Formula; Space group; System; Method; Remark; Result; measured
InGa₃Se₃S; P3m1; point defect Cl_Se (site 3 of 3), with 8.33% chlorine; DFT (LDA); doubtful; "total spin magnetic moment of the cell 0.435 μ_B; maximum local spin moment 0.063 μ_B"; -
Ta₆SnPb; Pm-3; -; PET-OMat-S (machine-learned potential); -; formation energy from the elements 0.12 eV per atom; -
Ga₂SeS; R3m; 2D slab, 1-layer; HSE06@PBE; doubtful; E_vac − E_VBM 6.72 eV; -
epsilon-tantalum nitride; P-62m; (10-10) facet, 12.0 Å thick; PET-OMAD-S (machine-learned potential); -; surface energy 2.49 J/m²; -
Si₆C₅Ge; P1; point defect Ge_C⁰ (site 2 of 5), 24-atom cell, μi = μi(pure element); PET-OMat-S (machine-learned potential); -; ΔEf 4.10 eV; -
Pb₃S₂Se; P-3m1; -; RPBE; doubtful; electron band mass 0.13 m0; -
HfSnS2Se2; P2/m; -; PET-OMAD-S+D3(BJ) (machine-learned potential); -; "G_VRH 26.98 GPa; Young's modulus (Voigt–Reuss–Hill average) 66.86 GPa; ν_VRH 0.239"; -
molybdenum (Mo); -; (001) thin film, thickness ≈ 8 Å, Au substituted for the outermost Mo; DFT-PBE; -; "mean nearest-neighbour distance 2.765 Å; out-of-plane distance between the outermost atoms 6.623 Å; distance from a substituted site to the nearest host atom in the film 2.868 Å"; -
PbSnSeTe; R3m; (11-20) facet, 4.4 Å thick; DFT-PBE; -; theoretical Eg 1.08 eV; -
Nb; -; (001) film, about 10 Å thick, with Ta for the outermost Nb; DFT-r2SCAN; -; DOS within ~0.2 eV of EF 0.810 states/eV per atom; -
HfZrN₂; C2/m; -; r²SCAN+SOC; -; DOS within ~0.4 eV of EF 0.300 states/eV per atom; -
Ge₃Si₅; P1; point defect B_Si (site 5 of 5), 1 out of 20; DFT-PBEsol; -; "a-axis lattice constant 3.828 Å; unit cell dimension b 6.334 Å; c 7.346 Å; ⟨d⟩ from the doped site to its 4 NNs 2.053 Å; relative variation of the volume per atom -3.019 %"; -
lithium fluoride (LiF); Fm-3m; -; DFT-r2SCAN; -; theoretical minimum vertical band gap 10.33 eV; band gap 13.7 eV (rock salt, mostly low-temperature values)
lanthanum yttrium oxide (LaYO₃); P1; point defect V_O⁰ (site 7 of 9), 30-atom cell, μi = μi(pure element); DFT-PBE; -; ΔEf 6.55 eV; -
Mn₃Sn; P6₃/mmc; (0001) facet, 4.3 Å thick; DFT-PBE; -; magnetic moment per atom 2.53 μB per atom; -
γ-magnesium orthogermanate; -; point defect V_O⁰, 28-atom cell, μi = μi(pure element); DFT-r2SCAN; -; ΔEf 4.98 eV; -
CdZnO₂; R3m; (11-20) facet, 3.4 Å thick; PBE+D3(BJ); -; E_vac − E_VBM 5.50 eV; -
HfPtSi; Pnma; -; DFT-r2SCAN; -; "a-axis lattice constant 6.563 Å; unit cell dimension b 3.882 Å; c 7.517 Å; density 13.93 g/cm^3; mean nearest-neighbour distance 2.554 Å; shortest interatomic distance d_min 2.465 Å"; a = 6.55, b = 3.881, c = 7.505 Å (quoted from experiment, on the paper's own axes)
InGa₂P₃; Cmc2₁; (110) facet, 3.9 Å thick; DFT-PBEsol; -; theoretical minimum vertical band gap 2.208 eV; -
HfO2; P42/nmc; Y substituting for Hf, under +0.75% of biaxial strain in the (001) plane, 1 in 8; DFT-HSE06; -; "theoretical widest band gap in the vicinity of the Fermi level 6.030 eV; theoretical highest occupied to lowest unoccupied eigenvalue gap 0.000 eV; total spin magnetic moment of the cell 1 μ_B; maximum local spin moment 0.079 μ_B"; undoped HfO2 (monoclinic, P21/c): band gap 5.7 eV
Pt₃ZnS₄O₂; Amm2; -; DFT-PBE; -; "density 8.353 g/cm^3; mean nearest-neighbour distance 2.220 Å; a-axis lattice constant 3.488 Å; unit cell dimension b 8.394 Å; c 11.01 Å; average bond length from O to its 3 closest atoms 2.152 Å"; -
KCo₂In₉; P6/mmm; -; DFT-PBEsol; -; "a-axis lattice constant 8.712 Å; c 4.190 Å"; a = 8.791, c = 4.236 Å (293 K, diffraction)
hafnium monosilicide (HfSi); P6₃/mmc; (10-10) facet, 6.4 Å thick; MACE-MPA-0 (machine-learned potential); -; surface energy 1.33 J/m²; -
LaPtGe; I4₁md; (110) facet, 4.6 Å thick; WC; doubtful: it includes the strain energy of another functional's geometry; surface energy 1.10 J/m²; -
PtSTe; P3m1; -; PBE+D3(BJ); doubtful; DOS within ~0.4 eV of EF 0.278 states/eV per atom; -
Cd₂ZnHgSSe₃; Pm; -; DFT-r2SCAN; doubtful: it includes the strain energy of another functional's geometry; formation energy from the elements -0.66 eV per atom; -
graphite (carbon); P6₃/mmc; 2D slab, N = 3 layers; rev-vdW-DF2; -; "mean nearest-neighbour distance 1.424 Å; out-of-plane distance between the outermost atoms 6.647 Å; average interlayer spacing 3.323 Å"; -
CdZrS3; R-3c; -; DFT (LDA); -; V/N 21.4 Å^3/atom; -
TlSbPBr; R3m; -; DFT-PBEsol; -; formation energy from the elements -0.29 eV per atom; -
Au3In; Pmmn; (100) surface, 9.4 Å film; DFT-r2SCAN; -; DOS within ~0.2 eV of EF 0.386 states/eV per atom; -
face-centered cubic rhodium; -; (110) facet, 4.0 Å thick; DFT (LDA); doubtful: it includes the strain energy of another functional's geometry; surface energy 2.96 J/m²; -
TiMoCu₂; Pmn2₁; -; MACE-MPA-0 (machine-learned potential); -; formation energy from the elements 0.13 eV per atom; -